With DFT (PBE), we obtain for monoclinic ZrTiGe$_{4}$O$_{12}$ (space group C2) a computed lowest direct bandgap of 3.267 eV.

With DFT (PBE), we obtain for orthorhombic GeSiO$_{4}$ (space group C222$_{1}$) a computed lowest direct bandgap of 4.274 eV.

With AM05, we obtain for CaSrHf2O6 (space group P4/mmm) a computed lowest direct bandgap of 3.748 eV.

With GW (G0W0@PBE), we obtain for orthorhombic NaLi$_{3}$H$_{4}$ (space group Pmmm) ((100) in-plane biaxial strain of +1.5%) a computed lowest direct bandgap of 5.455 eV.

With revPBE, we obtain for PdSeS (space group P21/c) (-0.8% biaxial strain in the (010) plane) (remark: doubtful: the gap is so narrow that the bands may be crossed or inverted) a computed lowest direct bandgap of 0.667 eV. Experimentally, unstrained PdSeS (alloy, Pbca) has a band gap of 0.65 eV.

Calculations on hexagonal tungsten dinitride (space group P6$_{3}$/mmc) with PW91 yield a computed lowest direct bandgap of 1.711 eV.

Calculations on cubic magnesium silicide (space group Fm$\bar{3}$m) with GW (G0W0@PBE) yield a computed lowest direct bandgap of 2.345 eV. As measured, it has a smallest direct gap of 2.27 eV (antifluorite, E0 transition at k = 0, tentative assignment, electroreflectance).

Calculations on tetragonal Cd$_{2}$MgWO$_{6}$ (space group I4/m) with DFT (PBE) yield a computed lowest direct bandgap of 1.706 eV.